Calculated properties

1. LiMgAuSn (F-43m): r²SCAN V/N 18.6 Å³ per atom [experiment: volume = 16.89 Å³/atom (diffraction)]
2. ErPdSn (P-62m): GGA-PBE shear elastic modulus 33 GPa, elastic modulus 89 GPa
3. K (Fm-3m): r²SCAN net magnetization 0.00 Bohr magnetons per atom
4. BiIn2Te2 (P-3m1): r²SCAN+rVV10 shear elastic modulus 13 GPa, elastic modulus 32 GPa